{"compound": "CuGaSeTe", "space_group": "I4mm", "method": "HSE06", "computed bandgap [eV]": 0.00, "experimental value": "CuGaSeTe (I-42d): band gap 1.5 eV (film, optical transmittance and reflectance)"}
{"compound": "hcp Fe", "space_group": "P63/mmc", "method": "EAM (force field)", "remark": "not the ground state", "atomic volume [Å^3/atom]": 11.9, "experimental value": "Fe (Im-3m): volume 11.64 Å³/atom (10 K, diffraction)"}